Sr2InTaO6 [P4/mmm], on the lattice of Sr2InVO6 by DFT-HSE06 → calculated band gap 1.50 eV [lab value: unstrained Sr2InTaO6 (P21/c): band gap = 3.84 eV (powder, diffuse reflectance)]
GeSi2N4 [Cc], -1% uniaxial strain along [001] by HSE06@PBE → calculated band gap 4.96 eV
wurtzite ZnS, initially wurtzite by B3PW91 → calculated band gap 3.39 eV [lab value: band gap = 3.91 eV (2H, 2 K, gap at Gamma)]
ordered PbTe0.5S0.5 [R-3m] by DFT-r2SCAN → calculated band gap 0.89 eV
ordered In0.5Al0.5P [R3m] by DFT (LDA) → calculated band gap 1.10 eV [lab value: In0.5Al0.5P (alloy, F-43m): smallest direct gap = 2.69 eV (film, 5 K)]
Pb2SnTiO6 [I4/m] by DFT-PBEsol → calculated band gap 2.18 eV
SnGe2Te3 [P1], P1 order with 56% unlike pairs by DFT-HSE06 → calculated band gap 0.35 eV
Cd4SiS6 [Cc] by DFT-HSE06 → calculated band gap 2.69 eV [lab value: band gap = 2.75 eV (monoclinic)]
ordered Sc0.6In0.4N [I4/mmm], uniaxial strain ε = +1.5% along [001] by DFT (LDA) → calculated band gap 0.42 eV
NaNbS3 [R3c] by DFT-PBE → calculated band gap 0.92 eV
zinc-blende CdS [F-43m] by DFT-HSE06 → calculated band gap 1.86 eV [lab value: band gap = 2.42 eV (sphalerite, 298 K)]
Si2CSn [R3m], external pressure of 2 GPa by rev-vdW-DF2 → calculated band gap 0.00 eV
BaSrZr2O6 [Cmcm], under biaxial strain of +0.8% in the (001) plane by DFT-r2SCAN → calculated band gap 3.93 eV
CoCuC2 [Amm2], external pressure of 4.5 GPa by DFT-r2SCAN → calculated band gap 0.00 eV
ordered Ge0.25Si0.75O2 [C2], at the lattice parameters of SnSi3O8 by DFT-HSE06 → calculated band gap 6.52 eV
PtCoNiSi6 [I4mm], external pressure of 6 GPa by DFT-r2SCAN → calculated band gap 0.00 eV
wurtzite CdSe [P63mc], relaxed from Cmc2_1 by DFT-PBE → calculated band gap 0.55 eV [lab value: band gap = 1.74 eV (α, 298 K)]
Li5PS4Cl2 [Amm2] by HSE06@PBE → calculated band gap 3.92 eV
KSr2AsBr2 [P-6m2], at the lattice parameters of KSr2AsI2 by PBE+D2 → calculated band gap 0.43 eV
NaLiTaNbO6 [R3] by revPBE → calculated band gap 3.17 eV
CsPbBr3 [Amm2] by WC → calculated band gap 1.58 eV
HfTi6C7 [R-3m] by DFT-PBE → calculated band gap 0.00 eV
Bi2Sb2S3Te3 [Cm], under biaxial strain of +1% in the (010) plane by PBE+D3(BJ) → calculated band gap 0.54 eV
RuPdSi2 [P21] by DFT-HSE06 (remark: doubtful: the step to a band edge, which was taken from another method's bands, may not hold here) → calculated band gap 0.00 eV
Pb2MoO5 [C2/m], uniaxial strain ε = +1% along [010] by DFT-r2SCAN → calculated band gap 3.11 eV [lab value: unstrained Pb2MoO5 (C2/m): band gap = 4.25 eV (single crystal, optical absorption edge)]
CoPt2Ni9 [P4/mmm] by DFT-PBE → calculated band gap 0.00 eV
Na2Pd3Ni3Ge4 [P6/mmm] by DFT-PBE → calculated band gap 0.00 eV
ScInO3 [R32] by PBEsol0 → calculated band gap 4.98 eV
Hf2ZrSnS8 [I-42m] by DFT-r2SCAN → calculated band gap 1.33 eV
CaSrZr2O6 [Amm2] by PBE0@PBE → calculated band gap 6.19 eV
La2YAl3O9 [P4/mmm], under biaxial strain of +0.75% in the (001) plane by DFT-PBEsol → calculated band gap 3.02 eV
GaP by GW (G0W0@PBE) → calculated band gap 2.07 eV [lab value: band gap = 2.26 eV (approximate)]